crystal & space group & case & measured & functional & remark & result \\
\hline
NiIrGe$_2$ & Pmc2$_1$ & - & - & PET-OMat-S (machine-learned potential) & - & VRH shear modulus G 61.47 GPa; modulus of elasticity (Hill average) 162.2 GPa; Poisson's ratio from the Hill-averaged bulk and shear moduli 0.320; polycrystalline longitudinal sound velocity 4.572 km s⁻¹; speed of sound (shear waves, polycrystal) 2.355 km s⁻¹; Debye temperature Θ$_D$ from the average sound velocity 319.5 K \\
LuSeO3F & P21/m & - & - & PBEsol & - & volume 15.8 Å³ per atom \\
Sc3Co2Ga & P4/mmm & -3.6% uniaxial strain along [001] & - & r2SCAN+SOC & - & electronic DOS in a window of about ±0.2 eV centered on the Fermi energy 0.441 states/eV per atom; maximum site-projected spin moment 1.316 μ_B; maximum absolute m$_{orb}$ over all atomic sites 0.042 μ_B \\
Zr$_2$C & P$\bar{3}$m1 & - & - & PBEsol & without LO-TO splitting & highest-frequency Γ mode without LO–TO splitting 561 1/cm \\
LiAg2SO4F & P-42m & - & - & HSE06 & - & highest Γ-point phonon frequency of the simulation cell 1093 1/cm \\
PbBrI & R$\bar{3}$m & P = 2 GPa & - & rVV10 & - & volume 35.8 Å³ per atom \\
AlB2 & P6/mmm & +1.2% uniaxial strain along [11-20] & unstrained AlB2 (hexagonal AlB2-type, P6/mmm): highest zone-centre phonon 980 cm⁻¹ (Raman scattering) & r2SCAN & without LO-TO splitting & highest-frequency Γ mode without LO–TO splitting 995 1/cm \\
TaHfMoS6 & P3m1 & on the lattice of TaTiMoS6 & - & HSE06+D3(BJ) & - & electronic DOS in a window of about ±0.2 eV centered on the Fermi energy 0.192 states/eV per atom \\
L12 MgAg$_3$ & Pm$\bar{3}$m & - & - & EAM (force field) & - & lowest Γ-point phonon frequency excluding acoustic modes (imaginary reported as negative) 103.1 1/cm \\
SnCa$_2$F$_8$ & C2/m & - & - & vdW-DF & - & volume 15.0 Å³ per atom \\
InCu5Sn2 & Amm2 & - & - & PBEsol & without LO-TO splitting & highest-frequency Γ mode without LO–TO splitting 208 1/cm \\
ZnNi$_3$Ag$_2$ & P4/mmm & - & - & PBEsol & without LO-TO splitting & highest-frequency Γ mode without LO–TO splitting 260 1/cm \\
ZnMg$_3$Ca$_2$ & R$\bar{3}$m & - & - & AM05 & - & volume 25.2 Å³ per atom \\
AlGa$_3$Ba$_2$ & Cm & - & - & r2SCAN & - & electronic DOS in a window of about ±0.2 eV centered on the Fermi energy 0.439 states/eV per atom \\
CaSbAsO$_6$ & P312 & - & - & PBEsol & - & C13 55.01 GPa; C33 125.5 GPa; C44 46.15 GPa; Poisson's ratio from the Hill-averaged bulk and shear moduli 0.279; polycrystalline longitudinal sound velocity 6.237 km s⁻¹; speed of sound (shear waves, polycrystal) 3.452 km s⁻¹ \\
Sn$_2$CuAu$_2$Ni & Immm & P = 4 GPa & - & r2SCAN & - & volume 17.1 Å³ per atom \\
Al$_2$CaAs$_2$ & R$\bar{3}$m & - & - & SevenNet-0 (machine-learned potential) & - & compression modulus 52 GPa \\
CoRu$_3$La$_2$ & R$\bar{3}$m & - & - & BEEF-vdW & - & enthalpy of formation -0.14 eV per atom \\
CuAgPS$_4$ & I$\bar{4}$ & under biaxial strain of -3% in the (001) plane & - & HSE06 & - & volume 21.7 Å³ per atom \\
MgIn2 & C2/c & - & - & PBEsol & without LO-TO splitting & highest-frequency Γ mode without LO–TO splitting 183 1/cm \\
Ag$_4$PdCu & C2/m & - & - & r2SCAN & - & volume 15.9 Å³ per atom \\
ZrLa$_2$SrO$_6$ & R$\bar{3}$ & - & - & r2SCAN+rVV10 & - & orientationally averaged effective hole mass (harmonic average) 1.726 m0 \\
Cu$_3$Ru & Cmmm & - & - & r2SCAN & - & enthalpy of formation 0.17 eV per atom \\
Ti2WSi2 & P4/mbm & - & - & HSE06 & - & volume 14.5 Å³ per atom \\
Bi$_2$AsSeS & C2/m & - & - & r2SCAN & - & mean nearest-neighbour (NN) separation for sulfur 2.543 Å; mean nearest-neighbour (NN) separation for selenium 2.754 Å \\
HfMgO$_3$ & R$\bar{3}$ & using the CdHfO$_3$ cell parameters & - & N12-SX & - & calculated smallest valence-to-conduction band gap at the same k-point 6.493 eV \\
Ga$_4$AsSb$_3$ & R3m & - & - & r2SCAN & - & electronic DOS in a window of about ±0.2 eV centered on the Fermi energy 0.026 states/eV per atom \\
Cu$_9$PdLi$_2$ & P$\bar{3}$m1 & - & - & PET-OMat-S (machine-learned potential) & - & compression modulus 114 GPa \\
In5AlAs2Sb4 & P3m1 & -1% biaxial strain in the (0001) plane & - & MACE-MPA-0 (machine-learned potential) & without LO-TO splitting & highest-frequency Γ mode without LO–TO splitting 304 1/cm \\
Al5P4As & I-4m2 & - & - & B1WC & - & calculated bandgap energy 2.24 eV \\
GaAl3N3As & P3m1 & on the lattice of GaAl3N3Sb & - & HISS+SOC & - & calculated bandgap energy 0.00 eV \\
Cu2CaGeTe4 & I-42m & - & - & LDA & doubtful: differences from other cells or methods may come from unequal k-meshes, smearings or other settings; without LO-TO splitting & highest-frequency Γ mode without LO–TO splitting 223 1/cm \\